First-principles data

PBEsol gives the titanium vanadium tungsten carbide Ti3VWC5 (R3m, rhombohedral) (+4.5% shear strain between [0001] and [1-100]) a density of states within about 0.2 eV of the Fermi energy of 0.401 states/eV per atom.
r2SCAN predicts that the palladium nickel silicide PdNiSi2 (P4mm, tetragonal) has a density of states within about 0.2 eV of the Fermi energy of 0.267 states/eV per atom and an average Fermi velocity of 6.515 10⁵ m/s.
PW91 gives the Ru-Co-Al compound Ru3Co2Al5 (P2/m, monoclinic) (+1.5% uniaxial strain along [100], other dimensions held) a density of states within about 0.2 eV of the Fermi energy of 0.629 states/eV per atom.
PBE predicts that the Fe-Co-Pd compound Fe2CoPd (P4/mmm, tetragonal) has a density of states within about 0.2 eV of the Fermi energy of 0.721 states/eV per atom, an average Fermi velocity of 3.372 10⁵ m/s, a spin polarisation near the Fermi level of -60.03 % and a largest atomic spin magnetic moment of 2.872 μB.
LDA gives the Nb-Mo-Ir-Ag compound NbMoIrAg (Pmm2, orthorhombic) a density of states within about 0.2 eV of the Fermi energy of 0.764 states/eV per atom.
revPBE+D3(BJ) predicts that CsBiO3 (Pm-3m) (remark: doubtful) has a density of states within about 0.2 eV of the Fermi energy of 0.571 states/eV per atom.
WC+SOC predicts that the tantalum niobium carbide TaNbC2 (P4/mmm, tetragonal) (-0.75% uniaxial strain along [110]) has a density of states within about 0.2 eV of the Fermi energy of 0.339 states/eV per atom and an average Fermi velocity of 8.482 10⁵ m/s.
r2SCAN gives the cobalt palladium germanide CoPdGe (P3m1, trigonal) a density of states within about 0.2 eV of the Fermi energy of 0.636 states/eV per atom, an average Fermi velocity of 3.777 10⁵ m/s, a spin polarisation near the Fermi level of -32.29 % and a largest atomic spin magnetic moment of 1.518 μB.
revPBE gives the tin germanide Sn4Ge3 (C2/m, monoclinic) a density of states within about 0.2 eV of the Fermi energy of 0.481 states/eV per atom.
PBE predicts that Ti2CN (P4/mmm) (+0.8% uniaxial strain along [100]) has a density of states within about 0.2 eV of the Fermi energy of 0.323 states/eV per atom, an average Fermi velocity of 5.902 10⁵ m/s, a total energy per atom referenced to zero strain of 0.927 meV per atom and a uniaxial stress (tension positive) of 3.708 GPa.
r²SCAN+rVV10 gives Mo2Co (Fm-3m) (at 6 GPa) a density of states within about 0.2 eV of the Fermi energy of 1.139 states/eV per atom and an average Fermi velocity of 3.627 10⁵ m/s.
PBEsol predicts that Ni2GeSi (Pmn21) (+2% biaxial strain in the (010) plane, other dimensions held) has a density of states within about 0.2 eV of the Fermi energy of 0.286 states/eV per atom, a total energy per atom referenced to zero strain of 10.75 meV per atom and a ⟨σ∥⟩ (tension positive) of 6.572 GPa.
vdW-DF-cx predicts that CrNiC2O6 (R-3) has a density of states within about 0.2 eV of the Fermi energy of 0.494 states/eV per atom, a spin polarisation near the Fermi level of 100 % and a largest atomic spin magnetic moment of 3.266 μB.
PBE gives VTiSiN (R3m, rhombohedral) (at 1.5 GPa) a density of states within about 0.2 eV of the Fermi energy of 0.947 states/eV per atom and an average Fermi velocity of 3.050 10⁵ m/s.
PBE+D3(BJ) gives the magnesium tin cadmium sulfide MgSn2CdS4 (Cmmm, orthorhombic) (at 8 GPa) a density of states within about 0.2 eV of the Fermi energy of 0.161 states/eV per atom.
PBEsol+SOC gives body-centered cubic Ta (at 8 GPa) a density of states within about 0.2 eV of the Fermi energy of 1.325 states/eV per atom and an average Fermi velocity of 6.166 10⁵ m/s.
PBEsol predicts that the lanthanum antimonide LaSb2 (Cmcm, orthorhombic) (+1% biaxial strain in the (001) plane, other dimensions held) has a density of states within about 0.2 eV of the Fermi energy of 0.519 states/eV per atom, a total energy per atom referenced to zero strain of 1.877 meV per atom and a ⟨σ∥⟩ (tension positive) of 1.276 GPa.
LDA predicts that the Al-Cu compound Al2Cu (P-3m1, trigonal) (+1% biaxial strain in the (0001) plane) has a density of states within about 0.2 eV of the Fermi energy of 0.225 states/eV per atom, an average Fermi velocity of 10.34 10⁵ m/s and a ⟨σ∥⟩ (tension positive) of 1.782 GPa.
PBE+D3(BJ) predicts that BiSbSeTe2 (Imm2, orthorhombic) (+2.25% uniaxial strain along [100], other dimensions held) has a density of states within about 0.2 eV of the Fermi energy of 0.619 states/eV per atom.
r2SCAN gives the bismuth iron aluminum oxide Bi2FeAlO6 (P4/mmm, tetragonal) a density of states within about 0.2 eV of the Fermi energy of 0.541 states/eV per atom, a spin polarisation near the Fermi level of -43.47 % and a largest atomic spin magnetic moment of 2.297 μB.
WC predicts that the Co-Pd compound Co6Pd (C2/m, monoclinic) (-1% biaxial strain in the (100) plane) has a density of states within about 0.2 eV of the Fermi energy of 1.038 states/eV per atom, a spin polarisation near the Fermi level of -71.92 % and a largest atomic spin magnetic moment of 1.696 μB.
PBEsol gives Co (Fm-3m) a density of states within about 0.2 eV of the Fermi energy of 1.142 states/eV per atom, an average Fermi velocity of 3.741 10⁵ m/s, a spin polarisation near the Fermi level of -73.83 %, a G_VRH of 113.7 GPa, an E_Hill of 294.1 GPa and a second-order elastic constant C11 of 326.0 GPa. When Co (Fm-3m) is measured, the Young's modulus is 199.7 GPa (β (fcc), 298 K) and the C11 is 225 GPa (298 K). When Co (P63/mmc) is measured, the shear modulus is 80 GPa (298 K).
LDA predicts that the calcium cobalt nickel arsenide CaCoNiAs2 (I-4m2, tetragonal) has a density of states within about 0.2 eV of the Fermi energy of 0.880 states/eV per atom, a spin polarisation near the Fermi level of -21.54 % and a largest atomic spin magnetic moment of 0.368 μB.
PBEsol predicts that the hafnium vanadium oxide HfVO4 (Cmmm, orthorhombic) has a density of states within about 0.2 eV of the Fermi energy of 0.583 states/eV per atom, a spin polarisation near the Fermi level of 99.99 % and a largest atomic spin magnetic moment of 1.017 μB.